* GdGa2 [P6/mmm]: DFT (PBEsol) volume 20.6 Å³/atom [experiment: volume 21.30 Å³/atom (diffraction)]
* TiNbC [P3m1], 3 + 3 superlattice: PBEsol+D3(BJ)-ATM volume 13.0 Å³/atom
* SrPtSnSiGe [P4mm, no. 99], 1/1 superlattice: PET-OMAD-S (machine-learned potential) volume 21.2 Å³/atom
* FeRuNi2Au4 [P4mm, no. 99], 1/1 superlattice: r2SCAN meta-GGA (remark: doubtful: the cells may be in different spin or electronic states, so their differences needn't come from the stated change) volume 14.8 Å³/atom
* rock-salt zirconium monocarbide: HSE06 hybrid DFT volume 12.9 Å³/atom [experiment: volume 12.98 Å³/atom (298 K, diffraction)]
* B8 aluminium arsenide: OFR2 volume 18.0 Å³/atom [experiment: AlAs (F-43m): volume 22.67 Å³/atom (diffraction)]
* FeRuAlP [Pmm2, no. 25], 1/1 superlattice: DFT (PBEsol) volume 12.8 Å³/atom
* dichromium phosphide [Fm-3m, no. 225]: r2SCAN meta-GGA (remark: doubtful) volume 14.6 Å³/atom [experiment: Cr2P (Imm2): volume 12.10 Å³/atom (diffraction)]